Silicon substituting for aluminum (site 2 of 2) in tetragonal Al2Ru4NbTi [No. 123] (1/8 substitution) was studied in LDA, where its substitutional energy equals -0.6 eV.
A neutral missing nitrogen atom in cubic GaN (32-atom supercell, Ga-rich conditions) was studied in LDA (remark: doubtful: it includes the strain energy of another functional's geometry), where its ΔEf equals 2.8 eV.
Within RPBE, ZrSiS [P4/nmm] is found to have a cell volume per atom of 17 A^3/atom. Experimentally, it has a volume of 16.86 Å³/atom (diffraction).
The (100) facet of tetragonal ZrHfC2 [No. 129] (9.8 Å thick film) was studied in PBEsol, where its N(E) within ~0.2 eV of EF equals 0.356 states/eV per atom.